Ru2Cu3PtAl6 in P4/mmm by BLYP (remark: doubtful: it includes the strain energy of another functional's geometry) => E_f -0.5 eV per atom
ZrNbGe in P4/nmm by MACE-MPA-0 (machine-learned potential) => E_f -0.7 eV per atom
Ta3C2 in Cmcm by AM05 => density of states within about 0.2 eV of the Fermi energy 0.386 states/eV per atom
Ag6ZnGa in P-6m2, at 9 GPa by BLYP (remark: doubtful: the k-mesh, or the interpolation on it, may be too coarse) => density of states within about 0.2 eV of the Fermi energy 0.273 states/eV per atom
W5Ge in Cmmm by DFT-PBEsol => calculated band gap 0.0 eV
PbSnSeTe in P4mm by PET-OMat-S (machine-learned potential) => E_f -0.4 eV per atom
Fe4Co6NiPd5 in P-1 by vdW-DF2 => density of states within about 0.4 eV of the Fermi energy 1.035 states/eV per atom, DOS spin polarization near EF -69.26 %, largest on-site spin moment 2.708 μB
ScCrO4 in I41/amd, ferromagnetic configuration by DFT (r2SCAN) => density of states within about 0.4 eV of the Fermi energy 0.323 states/eV per atom, DOS spin polarization near EF 99.81 %, largest on-site spin moment 1.025 μB
γ-glycine (C2H5NO2) in P31, at 2 GPa by rVV10 => effective mass of electrons 2.20 m_0
CaFe2O4-type NaTi2O4 by DFT (r2SCAN) => magnetic moment per atom 0.1 μ_B/atom
BAl4As4Sb in I-4m2 by DFT-PBEsol => elastic stiffness coefficient c33 125.1 GPa, elastic stiffness coefficient c44 48.06 GPa, νH 0.271, Vickers hardness predicted by an empirical model 6.074 GPa, longitudinal wave velocity of the polycrystalline aggregate 5.614 km s⁻¹, polycrystalline transverse sound velocity 3.148 km s⁻¹
CaLa3Pt2Si2 in P1 by BLYP (remark: doubtful: it includes the strain energy of another functional's geometry) => E_f -0.9 eV per atom
Ti2Pt3Ni3 in Pmmm by EAM (force field) => volume per atom 14 Å³/atom
ordered Mg0.2Zn0.8O in Immm, +2% (001) biaxial strain by hybrid DFT (HSE06) => calculated minimum direct band gap 2.912 eV; vs experiment: Mg0.2Zn0.8O (alloy, Fm-3m): smallest direct gap = 4.73 eV (film, abstract says band gap)
Ca3Re2O7 in I4/mmm by PET-MAD-S 1.6 (machine-learned potential) (remark: without LO-TO splitting) => highest Γ-point phonon frequency 751 cm^-1
Cd2MgS3 in I4/mmm by SevenNet-l3i5 (machine-learned potential) => volume per atom 20 Å³/atom